Calculated properties

SevenNet-0 (machine-learned potential) run on cadmium lead copper oxide (CdPbCu4O6) (Pmm2, No. 25) finished: minimum optical phonon frequency ω_min at the Γ point (imaginary modes negative) = 38.73 cm-1
PET-OMat-S (machine-learned potential) run on Ag4CuAuNb2Te8 (I-4m2, No. 119) finished: C44 = 9.33 GPa, Poisson's ratio ν_H in the Hill approximation = 0.283, longitudinal sound speed in the polycrystalline material = 2.369 km/s, S-wave velocity of the polycrystalline material = 1.304 km/s, θ_D from elastic constants = 136.2 K
MACE-MPA-0 (machine-learned potential) run on CrCo5 (P4/mmm) finished: ΔE_f = 0.05 eV/atom
r²SCAN+rVV10 run on C24H28N2O4 (C2/c, No. 15), P = 1 GPa finished: average volume per atom = 8.3 Å^3/atom [experimental value: C24H28N2O4 (C2/c) at ambient pressure: volume = 9.47 Å³/atom (173 K, diffraction)]
rVV10 run on C5H8NO3PS (P21/c, No. 14), P = 1.5 GPa (remark: without LO-TO splitting) finished: highest phonon wavenumber at q = 0 (without LO–TO splitting) = 3140 cm-1
MACE-MPA-0 (machine-learned potential) run on Ca2RuAsO6 (C2/m, No. 12) finished: minimum optical phonon frequency ω_min at the Γ point (imaginary modes negative) = 101.0 cm-1
HSE06 hybrid DFT run on yttrium copper sulfide (YCuS2) (R-3m, No. 166) finished: calculated E_g^dir = 3.708 eV, hole conductivity effective mass (directional harmonic mean) = 0.558 m_e
DFT (PBEsol) run on magnesium mercury zinc telluride (MgHgZn3Te5) (Imm2, No. 44) finished: ΔE_f = -0.42 eV/atom
DFT-LDA run on gold silver indium antimonide (Au3AgIn3Sb2) (I-4m2, No. 119), biaxially strained by -3% in the (110) plane, cell otherwise fixed finished: calculated bandgap energy = 0.00 eV
r2SCAN meta-GGA run on TiWCo6 intermetallic (Fm-3m, No. 225) finished: calculated density = 10.87 g/cc, ⟨d_NN⟩ = 2.509 Å, cell parameter a = 7.098 Å, ⟨d_NN⟩ (W site, 12-fold coordination) = 2.509 Å
MN12-SX run on Re2SSeTe2 (P3m1) finished: calculated bandgap energy = 0.00 eV
PET-OMat-S (machine-learned potential) run on Ca2SbH (P4/nmm) (remark: without LO-TO splitting) finished: highest phonon wavenumber at q = 0 (without LO–TO splitting) = 964 cm-1
PET-OMat-S (machine-learned potential) run on KAgPtF6 (P312), +1% biaxial strain in the (0001) plane finished: average volume per atom = 18.7 Å^3/atom
WC run on LaPdCuZn intermetallic (R3m, No. 160) finished: electronic density of states near the Fermi level (within about 0.2 eV) = 0.631 states/eV per atom, Fermi velocity averaged over the Fermi surface = 4.802 10⁵ m/s
DFT (PBEsol) run on SrO6Br2 (C2/c), on the lattice of BaO6Br2 finished: incompressibility = 15 GPa
optB88-vdW run on C15 HfW2 (Fd-3m, No. 227) finished: electronic density of states near the Fermi level (within about 0.2 eV) = 0.436 states/eV per atom
TPSS run on WTa intermetallic (Cmm2, No. 35) finished: electronic density of states near the Fermi level (within about 0.2 eV) = 0.731 states/eV per atom
DFT (PBEsol) run on barium yttrium nitride (BaY2N2) (I4/mmm, No. 139), using the BaY2O2 cell parameters finished: electronic density of states near the Fermi level (within about 0.2 eV) = 1.005 states/eV per atom
PET-OMat-S (machine-learned potential) run on InGa2NSb2 (Cm, No. 8) finished: Hill-averaged shear modulus G_H = 26.52 GPa, Hill Young's modulus E_H = 68.50 GPa, Poisson's ratio ν_H in the Hill approximation = 0.291, longitudinal sound speed in the polycrystalline material = 3.916 km/s, S-wave velocity of the polycrystalline material = 2.125 km/s, θ_D from elastic constants = 244.3 K
r2SCAN meta-GGA run on B2S2O9 (C2, No. 5), P = 6 GPa finished: calculated E_g^dir = 8.395 eV
revTPSS run on silver vanadium oxide (AgVO3) (R-3, No. 148) finished: calculated bandgap energy = 1.41 eV
PET-OMat-S (machine-learned potential) run on NaCl-type HgSe, I4/mmm starting geometry finished: average volume per atom = 24.5 Å^3/atom [experimental value: HgSe (F-43m): volume = 28.07 Å³/atom (diffraction)]
r²SCAN+rVV10 run on vanadium tungsten selenide (VW3Se8) (Pmm2, No. 25), biaxially strained by -1.5% in the (010) plane, cell otherwise fixed finished: electronic density of states near the Fermi level (within about 0.4 eV) = 0.286 states/eV per atom
HSE06+BSE run on LiBaSr3B3N6 (R-3m) finished: exciton binding energy (lowest direct state) = 0.634 eV, optical gap (lowest bright exciton) = 3.611 eV, refractive index at λ = 589 nm from the Bethe–Salpeter equation = 2.129